Simulation summary

When AlB2N2P (Cm) is calculated with HSE06 hybrid DFT, the calculated largest gap near EF is 1.578 eV and the calculated E_gap (HOMO-LUMO) is 1.578 eV.

We ran r²SCAN+rVV10 on alpha-Li3N and found that its calculated largest gap near EF is 1.444 eV and its calculated E_gap (HOMO-LUMO) is 1.444 eV. In experiments on it, the band gap is 2.2 eV (300 K).

We ran PBE+D3(BJ) on a neutral O vacancy (next to 3 Al and 1 Cd) in CdZnAl4O8 (F-43m) (28-atom cell) and found that its calculated largest gap near EF is 1.884 eV and its calculated E_gap (HOMO-LUMO) is 1.884 eV.

When a substitutional Ga impurity at the Ge site (Ga(Ge)) (next to 1 Ge and 3 Si) in Ge3Si (R3m) (substitution level 1/21) is calculated with DFT (PBEsol), the calculated largest gap near EF is 0.229 eV and the calculated E_gap (HOMO-LUMO) is 0.000 eV.

We ran DFT (PBEsol) on a neutral Cd-site vacancy (V(Cd)) (site 4 of 6) in Cd6SSe5 (Cm) (simulation box of 24 atoms) (remark: doubtful: it relaxed to a cell whose proportions differ from the given one's by over 8%) and found that its calculated largest gap near EF is 0.753 eV and its calculated E_gap (HOMO-LUMO) is 0.000 eV.

We ran r2SCAN meta-GGA on TiSiC2 (R3m) and found that its calculated largest gap near EF is 1.549 eV and its calculated E_gap (HOMO-LUMO) is 1.549 eV.

When a neutral Se-site vacancy (V(Se)) in Pb5S3Se2 (C2/m) (simulation box of 30 atoms) is calculated with DFT-LDA, the calculated largest gap near EF is 0.262 eV and the calculated E_gap (HOMO-LUMO) is 0.262 eV.

We ran DFT-LDA on monoclinic Li2MnO3 and found that its calculated largest gap near EF is 1.583 eV and its calculated E_gap (HOMO-LUMO) is 1.583 eV. In the lab, Li2MnO3 (C2/m) shows a band gap of 2.17 eV (powder, diffuse reflectance).

We ran HSE06@PBE on P substituting for O (next to 1 Al and 2 Ga) in GaAlO3 (Cm) (5.56% P) (remark: doubtful) and found that its calculated largest gap near EF is 1.869 eV. Experiment gives GaAlO3 (alloy, R-3c) a band gap of 6.45 eV (film, XPS energy-loss onset).

We ran HSE06 hybrid DFT on InScO3 (P63/mmc) and found that its calculated largest gap near EF is 3.755 eV and its calculated E_gap (HOMO-LUMO) is 3.755 eV.

When Ca2AsCl (P3m1) (under +1.5% of biaxial strain in the (0001) plane (on the ordered crystal's own axes)) is calculated with DFT (PBEsol), the calculated largest gap near EF is 1.733 eV and the calculated E_gap (HOMO-LUMO) is 1.733 eV.

When a neutral Se vacancy in NaCuSe (P4/nmm) (24-atom cell) is calculated with HSE06 hybrid DFT, the calculated largest gap near EF is 1.571 eV and the calculated E_gap (HOMO-LUMO) is 1.571 eV.